Within PBEsol, rhombohedral YTiO₃ [R-3c, No. 167] is found to have a net magnetization of 0.19 Bohr magnetons per atom. Experimentally, YTiO3 (Pnma) has a saturation moment per atom of 0.166 μB (single crystal).
hexagonal PdRuSi [P-62m, No. 189] (+2% (0001) biaxial strain, out-of-plane dimension fixed) was studied in PBEsol, where its net magnetization equals 0.11 Bohr magnetons per atom.
Within PBEsol, orthorhombic WMnCo₂P₂ [Pmn2₁, No. 31] (+1% (100) biaxial strain) is found to have a net magnetization of 0.55 Bohr magnetons per atom.
Nd2O2Se [P-3m1] (+2% biaxial strain in the (0001) plane, other dimensions held) was studied in r2SCAN, where its net magnetization equals 1.20 Bohr magnetons per atom.
IrCo [R-3m] (+2.4% uniaxial strain along [0001], other dimensions held) was studied in optB88-vdW, where its net magnetization equals 0.00 Bohr magnetons per atom.
rhombohedral Cr₄S₃Se₃ [R3, No. 146] (-0.8% strain applied along the [0001] axis) was studied in r2SCAN, where its net magnetization equals 0.00 Bohr magnetons per atom.
Within PBE, orthorhombic HfNiAs [Pnma, No. 62] is found to have a net magnetization of 0.00 Bohr magnetons per atom.
cubic BaSrMn₂O₆ [Fm-3m, No. 225] was studied in PBE (remark: not the ground state), where its net magnetization equals 0.60 Bohr magnetons per atom.
orthorhombic CCoTS [Fmm2, No. 42] (-1% (001) biaxial strain) was studied in SCAN, where its net magnetization equals 0.00 Bohr magnetons per atom.
tetragonal RuFeAl₂ [P4/mmm, No. 123] (external pressure of 6 GPa) was studied in PBE (remark: doubtful), where its net magnetization equals 0.21 Bohr magnetons per atom.
Within vdW-DF, Fe2CoNiB4 [Pm] is found to have a net magnetization of 0.17 Bohr magnetons per atom.
rhombohedral CoNi [R-3m, No. 166] was studied in PBEsol, where its net magnetization equals 1.12 Bohr magnetons per atom. As measured, Co0.5Ni0.5 (alloy, fcc, Fm-3m) has a saturation moment per atom of 1.173 μB (298 K).
orthorhombic V₂TaMoO₈ [Cmmm, No. 65] was studied in BLYP, where its net magnetization equals 0.39 Bohr magnetons per atom.
orthorhombic calcium chromite [Imma, No. 74] was studied in PBEsol+U, where its net magnetization equals 0.00 Bohr magnetons per atom.
Within PBE, cubic MgMnBi [F-43m, No. 216] is found to have a net magnetization of 1.30 Bohr magnetons per atom.
rhombohedral Ru₃Cu₃Al₂ [R-3m, No. 166] was studied in PBE, where its net magnetization equals 0.28 Bohr magnetons per atom.
Within r2SCAN+rVV10, rhombohedral bismuth manganite [R3m, No. 160] is found to have a net magnetization of 0.80 Bohr magnetons per atom. In experiments on BiMnO3 (phase not stated), the saturation moment per atom is 0.72 μB (polycrystal, bulk).
Within PBE, rhombohedral Ni₃SO₆ [R3, No. 146] (+1.5% (0001) biaxial strain, out-of-plane dimension fixed) (remark: not the ground state) is found to have a net magnetization of 0.60 Bohr magnetons per atom.
tetragonal Na₂Mn₂AsSb [P4mm, No. 99] was studied in RPBE, where its net magnetization equals 0.00 Bohr magnetons per atom.
Within PBE, cubic perovskite SrCoO3 [Pm-3m] (+2% biaxial strain in the (111) plane) is found to have a net magnetization of 0.50 Bohr magnetons per atom. Measurements on unstrained SrCoO3 (cubic perovskite, Pm-3m) find a saturation moment per atom of 0.5 μB.
orthorhombic PbSrRu₂O₆ [Imm2, No. 44] was studied in PBEsol, where its net magnetization equals 0.31 Bohr magnetons per atom.
cubic MnZn [Pm-3m, No. 221] was studied in PBE, where its net magnetization equals 1.42 Bohr magnetons per atom.
Within LDA, an atomically thin sheet of Cu₂MnBr₆ (+3% in-plane biaxial strain) is found to have a net magnetization of 0.33 Bohr magnetons per atom.
MnFeAs [P4/nmm] was studied in PBEsol, where its net magnetization equals 0.00 Bohr magnetons per atom.